Simulation summary

Ir3 Re1 (space group P6$_{3}$/mmc, no. 194) by PBEsol -> shear modulus (Hill average) 181.6 GPa, Young's modulus (Hill average) 473.0 GPa, elastic constant C11 685.6 GPa, elastic constant C12 240.1 GPa, elastic constant C13 248.2 GPa, elastic constant C33 743.7 GPa
Fe2 Ni5 W1 (space group I4/mmm, no. 139) by PBEsol+SOC -> net magnetic moment 0.69 μB per atom
SrFeRuO6 (space group P-31m) by MGGAC (remark: doubtful: the run may have ended in a false, metastable or unconverged electronic or spin state) -> net magnetic moment 0.65 μB per atom
As2 Na1 O7 Sc1 (space group C2, no. 5), under biaxial strain of +2% in the (001) plane by r2SCAN -> energy relative to the unstrained cell 3.896 meV/atom, mean in-plane stress, positive in tension 2.543 GPa
Ag1 Au3 In4 O8 (space group R$\bar{3}$m, no. 166) by HSE06 -> volume 14.8 Å³ per atom
ordered Sn$_{2}$PbS$_{0.5}$Te$_{2.5}$ (space group P3m1, no. 156), -1.5% uniaxial strain parallel to [11$\bar{2}$0] by MACE-MPA-0 (machine-learned potential) -> energy relative to the unstrained cell 0.710 meV/atom, uniaxial stress, positive in tension -0.558 GPa
Heusler MnCo$_{2}$Si (space group Fm$\bar{3}$m, no. 225) by r2SCAN -> density 7.658 g/cm³, mean distance to the nearest neighbour 2.419 Å, lattice constant a 5.585 Å, mean distance from the Co site to its 8 nearest neighbours 2.419 Å [observed: a = 5.654 Å (L2_1 Heusler)]
Al1 Pb1 Zn1 Zr1 (space group Pmmm, no. 47) by PBEsol (remark: doubtful) -> mean Fermi velocity 5.872 10⁵ m/s
La1 Pt3 Rh1 Ru1 (space group Imma, no. 74) by HSE06 -> volume 17.9 Å³ per atom
Ca1 Mg1 O7 V2 (space group C2, no. 5) by r2SCAN -> calculated smallest direct gap 3.563 eV
TiSSe (space group C2), I212121 order by r2SCAN -> calculated band gap 1.30 eV
CdI2-type titanium ditelluride, biaxially strained by -3% in the (11$\bar{2}$0) plane, cell otherwise fixed by mBEEF -> density of states within about 0.2 eV of the Fermi level 0.415 states/eV per atom, mean Fermi velocity 4.607 10⁵ m/s